Calculated properties

| Formula | Space group | experiment | Theory | Remark | Formation energy from the elements [eV per atom] |
|---|---|---|---|---|---|
| Pb₂Cd₂SnSe₅ | R3m | - | PET-MAD-S 1.6 (machine-learned potential) | - | -0.6 |
| In₂Se | P3̄m1 | - | BEEF-vdW | doubtful: it includes the strain energy of another functional's geometry | -0.3 |
| C₄H₆O₂Se₂ | P1̄ | - | r2SCAN+D3(BJ) | - | -0.4 |
| Sr₃Nb₂TiO₉ | P3̄m1 | - | optB86b-vdW | doubtful: it includes the strain energy of another functional's geometry | -3.2 |
| Pd₂BiTe | P6̄m2 | - | r²SCAN | - | -0.4 |
| YTlSe₂ | R3̄m | - | PET-OMat-S (machine-learned potential) | - | -1.4 |
| AgYPo₂ | Imma | - | LDA | doubtful: it includes the strain energy of another functional's geometry | -0.5 |
| Sb2GaP2As | I4mm | - | OFR2 | - | 0.1 |
| A15 Nb₃Sn | Pm3̄n | NbSn0.3333 (alloy, Pm-3n): formation enthalpy = -21.59 kJ/mol, or -0.1678 eV/atom (298 K, Knudsen effusion mass spectrometry at high temperature) | AM05 | - | -0.2 |
| Sc₂C | P3̄m1 | - | GGA-PBEsol | - | -0.5 |
| Hf2VSe4Te2 | P3m1 | - | rev-vdW-DF2 | - | -0.9 |
| Sr₂UCdO₆ | Fm3̄m | - | r²SCAN | - | -2.8 |